{"formula": "VHfCN", "sg": "P4/mmm", "case": "+1% biaxial strain in the (001) plane", "xc": "PBE", "density of states within about 0.2 eV of the Fermi level [states/eV per atom]": 0.695, "mean in-plane stress, positive in tension [GPa]": 5.391}
{"formula": "ScAuZn", "sg": "P63/mmc", "xc": "PBE", "density of states within about 0.2 eV of the Fermi level [states/eV per atom]": 0.547}
{"formula": "HfZrN", "sg": "Cmmm", "case": "+1% uniaxial strain along [010]", "xc": "vdW-DF-cx", "density of states within about 0.2 eV of the Fermi level [states/eV per atom]": 0.472, "energy relative to the unstrained cell [meV/atom]": 1.393, "uniaxial stress, positive in tension [GPa]": 2.937}
{"formula": "Fe", "sg": "Im-3m", "xc": "WC", "density of states within about 0.2 eV of the Fermi level [states/eV per atom]": 0.952, "mean Fermi velocity [10⁵ m/s]": 4.161, "spin polarisation near the Fermi level [%]": 44.38, "largest spin moment on one atom [μB]": 2.089, "expt.": "ordered moment 2.2 μB (for Fe, neutron scattering)"}
{"formula": "Cu2PtNiAl4", "sg": "P4/mmm", "xc": "PBEsol", "density of states within about 0.2 eV of the Fermi level [states/eV per atom]": 0.230}
{"formula": "hexagonal close-packed Pd", "case": "+4.5% shear strain between [1-100] and [0001]", "xc": "r²SCAN", "density of states within about 0.2 eV of the Fermi level [states/eV per atom]": 2.193, "mean Fermi velocity [10⁵ m/s]": 2.368, "energy relative to the unstrained cell [meV/atom]": 2.717, "shear stress [GPa]": 1.196}
{"formula": "α-Pt2Si", "xc": "r²SCAN", "density of states within about 0.2 eV of the Fermi level [states/eV per atom]": 0.236, "mean Fermi velocity [10⁵ m/s]": 11.10}
{"formula": "beta1-NiZn", "xc": "PBE", "density of states within about 0.2 eV of the Fermi level [states/eV per atom]": 0.322, "mean Fermi velocity [10⁵ m/s]": 7.044}
{"formula": "SnHgSeTe", "sg": "Pm", "xc": "PBEsol", "remark": "doubtful", "density of states within about 0.2 eV of the Fermi level [states/eV per atom]": 0.398, "mean Fermi velocity [10⁵ m/s]": 6.235}
{"formula": "VWN2", "sg": "Pmm2", "case": "-2.4% uniaxial strain along [001], other dimensions held", "xc": "PBE+rVV10L", "density of states within about 0.2 eV of the Fermi level [states/eV per atom]": 0.464, "mean Fermi velocity [10⁵ m/s]": 4.056, "energy relative to the unstrained cell [meV/atom]": 11.77, "uniaxial stress, positive in tension [GPa]": -16.86}
{"formula": "NaCl-type HfC", "xc": "PBEsol", "density of states within about 0.2 eV of the Fermi level [states/eV per atom]": 0.144, "shear modulus (Hill average) [GPa]": 192.3, "Young's modulus (Hill average) [GPa]": 460.8, "elastic constant C11 [GPa]": 554.0, "elastic constant C12 [GPa]": 105.1, "elastic constant C44 [GPa]": 173.4, "expt.": "shear modulus 193 GPa (polycrystal, 298 K, C/Hf 0.967, adjusted to zero porosity), Young's modulus 424 GPa (rock salt), C11 500 GPa (B1 NaCl, 298 K), C12 114 GPa (B1 NaCl, 298 K), C44 180 GPa"}
{"formula": "NbWS4", "case": "free-standing 2D crystal", "xc": "GFN1-xTB (tight binding)", "density of states within about 0.2 eV of the Fermi level [states/eV per atom]": 0.770}
{"formula": "TaRe", "sg": "Cmmm", "case": "-0.5% uniaxial strain along [010]", "xc": "PBE", "density of states within about 0.2 eV of the Fermi level [states/eV per atom]": 0.501, "mean Fermi velocity [10⁵ m/s]": 7.175, "energy relative to the unstrained cell [meV/atom]": 0.376, "uniaxial stress, positive in tension [GPa]": -1.643}
{"formula": "ZrN", "sg": "Fm-3m", "case": "on the lattice of InN", "xc": "LDA", "density of states within about 0.2 eV of the Fermi level [states/eV per atom]": 0.341, "mean Fermi velocity [10⁵ m/s]": 10.03, "shear modulus (Hill average) [GPa]": 147.8, "Young's modulus (Hill average) [GPa]": 363.4, "elastic constant C11 [GPa]": 485.9, "elastic constant C12 [GPa]": 93.23, "expt.": "unstrained ZrN (Fm-3m): shear modulus 160 GPa; unstrained ZrN (fcc, Fm-3m): Young's modulus 510 GPa; unstrained ZrN (rock salt, Fm-3m): C11 471 GPa, C12 88 GPa"}
{"formula": "hexagonal ReB2", "sg": "P6_3/mmc", "case": "at 1.5 GPa", "xc": "PBEsol", "density of states within about 0.2 eV of the Fermi level [states/eV per atom]": 0.211}
{"formula": "AuTlSe2", "sg": "I-4m2", "case": "+1% biaxial strain in the (001) plane, other dimensions held", "xc": "r²SCAN", "density of states within about 0.2 eV of the Fermi level [states/eV per atom]": 0.755, "mean Fermi velocity [10⁵ m/s]": 3.860, "energy relative to the unstrained cell [meV/atom]": 1.175, "mean in-plane stress, positive in tension [GPa]": 0.730}
{"formula": "TcO3", "sg": "Pm-3m", "xc": "PBEsol", "remark": "doubtful", "density of states within about 0.2 eV of the Fermi level [states/eV per atom]": 0.243}
{"formula": "Sr2N", "sg": "R-3m", "case": "+1.6% uniaxial strain along [0001]", "xc": "PW91", "density of states within about 0.2 eV of the Fermi level [states/eV per atom]": 0.320, "mean Fermi velocity [10⁵ m/s]": 4.716, "energy relative to the unstrained cell [meV/atom]": 0.828, "uniaxial stress, positive in tension [GPa]": 0.634}
{"formula": "AuTlCl4", "sg": "C2/m", "xc": "PBE+D3(BJ)", "remark": "doubtful", "density of states within about 0.2 eV of the Fermi level [states/eV per atom]": 0.368}
{"formula": "VGeO4", "sg": "Cmmm", "case": "on the lattice of MnGeO4", "xc": "revPBE", "density of states within about 0.2 eV of the Fermi level [states/eV per atom]": 0.454, "spin polarisation near the Fermi level [%]": 98.14, "largest spin moment on one atom [μB]": 0.980}
{"formula": "TaMoS3Se", "sg": "P3m1", "xc": "PBE+D3(BJ)", "density of states within about 0.2 eV of the Fermi level [states/eV per atom]": 0.427}
{"formula": "CsCl-type SnTe", "xc": "AM05", "density of states within about 0.2 eV of the Fermi level [states/eV per atom]": 0.676, "mean Fermi velocity [10⁵ m/s]": 7.510}
{"formula": "AgInBi2", "sg": "Immm", "xc": "PBE", "density of states within about 0.2 eV of the Fermi level [states/eV per atom]": 0.493, "mean Fermi velocity [10⁵ m/s]": 8.571}
{"formula": "Hf5Te4", "sg": "I4/m", "xc": "r²SCAN", "density of states within about 0.2 eV of the Fermi level [states/eV per atom]": 0.522}